First-principles data

r2SCAN predicts that HfNbVN3 [P312] has an E_form of -1.3 eV atom⁻¹. r2SCAN gives SrPt2Zn3 [P6/mmm, #191] (+2.25% shear, axes [11-20] and [1-100]) (remark: without LO-TO splitting) an ω_max(Γ) of 219 cm⁻¹. PET-MAD-S 1.6 (machine-learned potential) predicts that TaNb2V2 [Cm, #8] has a speed of sound (shear waves, polycrystal) of 1.752 km s⁻¹ and a ΘD (elastic) of 232.3 K. HSE06 gives C4SiGe5 [Cm] a mean density of states in a window of roughly ±0.2 eV centred on EF of 0.066 states/eV per atom. PET-MAD-S 1.6 (machine-learned potential) gives ZrTiMoPd [F-43m, #216] (remark: without LO-TO splitting) an ω_max(Γ) of 228 cm⁻¹. r2SCAN predicts that W2Pt3 [I4/mmm, #139] (remark: without LO-TO splitting) has an ω_max(Γ) of 192 cm⁻¹. HSE06 gives L12 ZrAl3 [Pm-3m] (at 3 GPa) a mean density of states in a window of roughly ±0.2 eV centred on EF of 0.450 states/eV per atom and a mean Fermi velocity ⟨vF⟩ of 7.324 10⁵ m/s. PBEsol predicts that Ti2Ta3 [C2/m, #12] has a ΘD (elastic) of 258.2 K. LDA predicts that NiCdGa [Amm2, #38] has an average volume per atom of 16 Å³/atom. SevenNet-l3i5 (machine-learned potential) gives TiMo5 [Cmmm] an average volume per atom of 16 Å³/atom. r2SCAN gives MoIr2Al [P4/mmm] (remark: without LO-TO splitting) an ω_max(Γ) of 376 cm⁻¹. rVV10 gives ordered Sn0.75Ge0.25Se [Pm, #6] (under uniaxial strain of -0.75% in the [010] direction) an average volume per atom of 28 Å³/atom. PBEsol gives LaYAgMg [P4mm, #99] a mean density of states in a window of roughly ±0.2 eV centred on EF of 1.004 states/eV per atom, a mean Fermi velocity ⟨vF⟩ of 2.586 10⁵ m/s, a Hill shear modulus of 22.86 GPa, a polycrystalline Young's modulus (Hill) of 59.56 GPa, a stiffness matrix element C11 of 70.69 GPa and a stiffness matrix element C12 of 47.00 GPa. rVV10 gives HfSnS2Te2 [P3m1, #156] (under uniaxial strain of +3% in the [11-20] direction) a mean density of states in a window of roughly ±0.2 eV centred on EF of 0.291 states/eV per atom and a uniaxial stress (tension positive) of 1.494 GPa. SCAN predicts that half-Heusler TiCoAs [F-43m] has an average volume per atom of 14 Å³/atom. G0W0+BSE predicts that In2GaF5 [I4mm, #107] (+2% strain along [110], no Poisson relaxation) has a refractive index n at 589 nm with electron-hole interaction of 1.874. mBEEF predicts that CaMnRhP2 [I-4m2] has a mean density of states in a window of roughly ±0.2 eV centred on EF of 0.356 states/eV per atom. PBEsol gives Ni3PdO4 [Fmmm] an E_form of -0.8 eV atom⁻¹. PET-OMAD-S (machine-learned potential) gives In2Ga5P7 [R3m, #160] a Hill shear modulus of 37.65 GPa, a polycrystalline Young's modulus (Hill) of 96.37 GPa, a stiffness matrix element C11 of 129.2 GPa, a stiffness matrix element C12 of 46.79 GPa, a stiffness matrix element C13 of 39.47 GPa and a stiffness matrix element C33 of 146.8 GPa. PBEsol predicts that CdZnSSe [R3m] (-1.5% uniaxial strain along [0001]) has a strain-induced change in total energy of 1.557 meV atom⁻¹ and a uniaxial stress (tension positive) of -1.304 GPa. r2SCAN predicts that Ba2CuAuO4 [P4/mmm, #123] (under biaxial strain of -2% in the (100) plane) has a min. optical phonon freq. at Γ (imag. as negative) of 73.21 cm⁻¹. r2SCAN gives Cu2HgSnS2Te2 [Fmm2, #42] a unit cell dimension a of 8.377 angstrom, a unit-cell edge length b of 8.394 angstrom, a unit cell dimension c of 11.66 angstrom, a density ρ of 6.201 g/cm^3 and a mean NN distance of 2.456 angstrom. PET-OMat-S (machine-learned potential) predicts that ordered Sn0.25Si0.75 [R3m, #160] has an average volume per atom of 24 Å³/atom. PBEsol gives L10 VIr (under biaxial strain of -0.5% in the (100) plane) a mean density of states in a window of roughly ±0.2 eV centred on EF of 1.065 states/eV per atom, a mean Fermi velocity ⟨vF⟩ of 4.537 10⁵ m/s, a strain-induced change in total energy of 1.214 meV atom⁻¹ and a mean in-plane stress σ∥ (positive = tensile) of -3.062 GPa. PET-OMAD-S (machine-learned potential) gives TlCdRhCl6 [P312] (+0.5% biaxial strain in the (10-10) plane) a min. optical phonon freq. at Γ (imag. as negative) of 24.12 cm⁻¹. r2SCAN gives CdLaZnIn2 [I-4m2, #119] an E_form of -0.4 eV atom⁻¹. PBEsol predicts that α-cristobalite germanium(IV) oxide [P41212, #92] (biaxially strained by -1.5% in the (100) plane, cell otherwise fixed) has an εs of 6. In the lab, unstrained GeO2 (P42/mnm) shows a static permittivity of 14.5 (single crystal, in the basal plane, infrared reflectance). PBEsol gives Ga3P2As [P3m1, #156] (biaxially strained by -2.25% in the (0001) plane, cell otherwise fixed) a theoretical smallest direct gap of 1.438 eV. MACE-MPA-0 (machine-learned potential) predicts that NbNiCd [F-43m, #216] has a longitudinal wave velocity of the polycrystalline aggregate of 4.834 km s⁻¹, a speed of sound (shear waves, polycrystal) of 2.207 km s⁻¹ and a ΘD (elastic) of 283.3 K. PBEsol gives NbCu3 [P4/nmm, #129] (remark: doubtful) a mean density of states in a window of roughly ±0.2 eV centred on EF of 0.502 states/eV per atom. PBEsol gives Ni2Cl5F3 [Cm, #8] (remark: not the ground state) a magnetic moment per atom of 0.2 μB per atom. r2SCAN gives LaSH [P63/mmc, #194] a Hill shear modulus of 55.66 GPa, a polycrystalline Young's modulus (Hill) of 136.3 GPa, a stiffness matrix element C11 of 169.2 GPa, a stiffness matrix element C12 of 47.77 GPa and a stiffness matrix element C13 of 45.67 GPa.